Simulation summary

magnesium cyanamide in R$\bar{3}$m, #166 (-2% strain applied along the [11$\bar{2}$0] axis) was studied in hybrid DFT (HSE06), where its calculated minimum direct band gap equals 5.961 eV.
Within mTASK, Rb$_{2}$HfBr$_{4}$I$_{2}$ in C2/m, #12 is found to have a calculated minimum direct band gap of 4.093 eV.
Li3PSe4 in I-42m was studied in HISS, where its calculated minimum direct band gap equals 3.478 eV.
Cd$_{3}$ZnSe$_{3}$Te in Cm, #8 (+0.75% strain applied along the [100] axis) was studied in hybrid DFT (HSE06), where its calculated minimum direct band gap equals 1.302 eV, its strain energy E$_{s}$ equals 0.256 meV per atom and its stress along the uniaxial loading direction (positive for tension) equals 0.378 GPa.
Within rSCAN, CsRb$_{2}$At$_{3}$ in P$\bar{3}$m1, #164 (+0.5% biaxial strain parallel to (0001)) is found to have a calculated minimum direct band gap of 3.468 eV.
Mo$_{3}$S$_{4}$SeTe in Cm, #8 was studied in HSE06+D3(BJ), where its calculated minimum direct band gap equals 1.982 eV.
Within hybrid DFT (HSE06), lithium magnesium borate in P$\bar{1}$, #2 (keeping the LiCdBO$_{3}$ lattice) is found to have a calculated minimum direct band gap of 6.041 eV.
Within mTASK, K$_{3}$ScCl$_{6}$ in R$\bar{3}$, #148 is found to have a calculated minimum direct band gap of 5.896 eV.
barium sulfate in Cmcm, #63 was studied in r²SCAN+D4, where its calculated minimum direct band gap equals 6.438 eV.
Within QSGW, silicon carbide in P3m1, #156 is found to have a calculated minimum direct band gap of 4.272 eV. When SiC (cubic, F-43m) is measured, the smallest direct gap is 6.0 eV (300 K).
Rb$_{2}$InLaI$_{6}$ in R3, #146 (at 1 GPa) was studied in HISS+SOC, where its calculated minimum direct band gap equals 3.297 eV.
Ba$_{2}$SH$_{2}$ in P$\bar{3}$m1, #164 was studied in DD-r²SCANH, where its calculated minimum direct band gap equals 4.376 eV.
Within hybrid DFT (HSE06), scandium aluminate in P2$_{1}$/m, #11 is found to have a calculated minimum direct band gap of 6.904 eV.
Within hybrid DFT (HSE06), ScIn$_{2}$N$_{3}$ in P$\bar{3}$m1, #164 (-1.5% biaxial strain parallel to (0001)) is found to have a calculated minimum direct band gap of 2.295 eV.
BeCuAgGeSe4 in I-4 was studied in hybrid DFT (HSE06), where its calculated minimum direct band gap equals 0.807 eV.
B2CS in I-42d was studied in hybrid DFT (HSE06), where its calculated minimum direct band gap equals 2.217 eV.
In$_{4}$AlGaP$_{2}$As$_{4}$ in Cm, #8 was studied in hybrid DFT (HSE06), where its calculated minimum direct band gap equals 0.964 eV.
RbCd2BO3BrCl in R3 was studied in hybrid DFT (HSE06), where its calculated minimum direct band gap equals 4.718 eV.
Na$_{5}$H$_{4}$Cl in Immm, #71 was studied in DD-PBE0, where its calculated minimum direct band gap equals 6.492 eV.
InAsO4 in Cmcm was studied in M05-2X, where its calculated minimum direct band gap equals 7.372 eV.
Within hybrid DFT (HSE06), MgZnO$_{2}$ in C2/m, #12 (at 10 GPa) is found to have a calculated minimum direct band gap of 4.621 eV. In experiments on MgZnO2 (alloy, P63mc), the band gap is 4.5 eV (film).
Mg$_{2}$Hg$_{2}$Se$_{3}$Te in R3m, #160 (+1% biaxial strain parallel to (11$\bar{2}$0)) was studied in r²SCANh, where its calculated minimum direct band gap equals 0.814 eV, its strain energy E$_{s}$ equals 1.364 meV per atom and its mean in-plane stress σ$_{∥}$ (positive = tensile) equals 0.747 GPa.
K$_{2}$Tl$_{3}$InI$_{6}$ in C2, #5 was studied in hybrid DFT (HSE06), where its calculated minimum direct band gap equals 3.180 eV, its isotropic shear modulus μ (Hill approximation) equals 5.84 GPa, its Hill-averaged Young's modulus equals 15.23 GPa, its Poisson's ratio from the Hill-averaged bulk and shear moduli equals 0.304, its longitudinal sound velocity v$_{l}$ (polycrystalline) equals 2.074 km s⁻¹ and its S-wave velocity of the polycrystalline material equals 1.100 km s⁻¹.
Al$_{7}$PAs$_{5}$Sb in R3m, #160 (keeping the Ga$_{7}$PAs$_{5}$Sb lattice) was studied in hybrid DFT (HSE06), where its calculated minimum direct band gap equals 1.530 eV.
RbAgBr$_{2}$ in R$\bar{3}$m, #166 was studied in DFT (PBEsol), where its calculated minimum direct band gap equals 2.164 eV.
Within mBEEF, HgZnSn$_{2}$P$_{4}$ in I$\bar{4}$, #82 is found to have a calculated minimum direct band gap of 0.661 eV.
In5AsSb4 in I-4m2 (on the lattice of Ga5AsSb4) was studied in hybrid DFT (HSE06), where its calculated minimum direct band gap equals 1.102 eV.
Ga$_{4}$AlSb$_{3}$As$_{2}$ in Imm2, #44 was studied in evGW@r²SCAN, where its calculated minimum direct band gap equals 1.225 eV.
white phosphorus in P$\bar{1}$, #2 (at 1 GPa) was studied in DD-r²SCANH, where its calculated minimum direct band gap equals 3.921 eV. In the lab, P (fibrous red phosphorus, P-1) at ambient pressure shows a band gap of 1.9 eV.
rock-salt SrO in Fm-3m (at 4 GPa) was studied in AM05, where its calculated minimum direct band gap equals 3.275 eV. Experiment gives SrO (NaCl structure, Fm-3m) at ambient pressure a smallest direct gap of 5.79 eV (2 K, at X).
Sr$_{3}$Sc$_{2}$O$_{6}$ in I4/mmm, #139 (keeping the Sr$_{3}$Al$_{2}$O$_{6}$ lattice) was studied in hybrid DFT (HSE06), where its calculated minimum direct band gap equals 4.031 eV.
Within MN15-L, w-boron nitride (-1.5% strain applied along the [11$\bar{2}$0] axis) is found to have a calculated minimum direct band gap of 9.447 eV. In the lab, BN (hexagonal (layered), P63/mmc) shows a smallest direct gap of 6.42 eV (film, 300 K, photocurrent excitation spectroscopy).